First-principles data

crystal	space group	case	theory	remark	result	observed
Ca5Zn3	#140	-	r2SCAN	-	highest mode slope 9.4 cm-1/GPa; highest mode Gruneisen parameter 1.50; least Gruneisen parameter of modes from 50 cm-1 0.7; bulk modulus 29 GPa	-
Ca5CuAu2	Pbam	197Au Mössbauer spectrum	r2SCAN	-	quadrupole splitting (Au) 0.41 mm/s; field gradient Vzz (Au) 3.60 ×10²¹ V/m²; field gradient's asymmetry (Au) 0.64	-
YPd3Au3	#148	-	r2SCAN	-	field gradient Vzz (Au) 12.3 ×10²¹ V/m²; field gradient's asymmetry (Au) 0.47; quadrupole coupling size (Au) 163 MHz; highest NQR line (Au) 84.6 MHz	-
C18H10BF2N3	#2	-	r2SCAN+rVV10 shifted to the HSE06 gap	-	direct absorption at 589 nm 8.5 per μm	-
BaAg2GeSe2S2	#5	-	r2SCAN+rVV10	-	rms displacement along one axis at 0 K (Ag) 0.055 Å; rms displacement along one axis at 0 K (Ba) 0.042 Å; rms displacement along one axis at 0 K (Ge) 0.042 Å; rms displacement along one axis at 0 K (Se) 0.046 Å; rms displacement along one axis at 0 K (S) 0.055 Å	-
Se2S	P1	at 300 K	r2SCAN+rVV10	-	frequency below which heat is carried (50%) 30 cm-1; frequency below which heat is carried (90%) 122 cm-1	-
NbN(100) [Fm-3m]/Ga2S3(010) [Cc] interface	-	-	r2SCAN+rVV10	-	interface dipole -1.90 eV	-
Al(111)–HfSe2 monolayer interface	-	-	r2SCAN+rVV10	-	change of vacuum level on adding the sheet 0.738 eV	-
VP4	#15	-	r2SCAN	-	bulk modulus 66 GPa	-
CuAu-type CuInTe2	-	-	GW (G0W0@r2SCAN)	-	computed least direct gap 0.83 eV; computed band gap with spin-orbit coupling 0.66 eV; computed least direct gap with spin-orbit coupling 0.66 eV	CuInTe2 (I-42d): band gap 0.95 eV; CuInTe2 (chalcopyrite, I-42d): band gap 0.95 eV (298 K)
columbite-type MgNb2O6	-	Mg_Nb, in the growth that favours it most	r2SCAN with HSE06 band edges	further charges may be stable	formation energy with Fermi level in mid gap 2.59 eV	-
Y5Zn2In	#140	-	r2SCAN	-	electrons outside the atoms per formula unit 0.11	-
SrAg2O4	I41/a	-	r2SCAN	-	electron polaron mass 3.9 m_e	-
Pb2O3	#63	-	r2SCAN + spin-orbit coupling	The undoped crystal's own electrons and holes change the coefficient by 10 μV/K or more up to 10¹⁸ per cm³ at 900 K, and the second set's often at heavier doping and lower temperature too. Those values hang on the gap, and on giving electrons and holes the same relaxation time. r2SCAN usually makes a gap too narrow. HSE06 gives these bands a gap of 1.86 eV	undoped Seebeck coefficient (600 K) -661 μV/K	-
Bi2ZnCoO6	#146	-	r2SCAN+U	-	rms displacement along one axis at 0 K (Bi) 0.031 Å; rms displacement along one axis at 0 K (Zn) 0.042 Å; rms displacement along one axis at 0 K (Co) 0.034 Å; rms displacement along one axis at 0 K (O) 0.057 Å	-
Ta2N(11-2-1) [P-31m] deposited on GeTe(11-20) [R3m]	-	-	r2SCAN+rVV10 with HSE06 band edges	this method failed a lab check: a barrier's change between two metals on one substrate	hole barrier 0.05 eV	-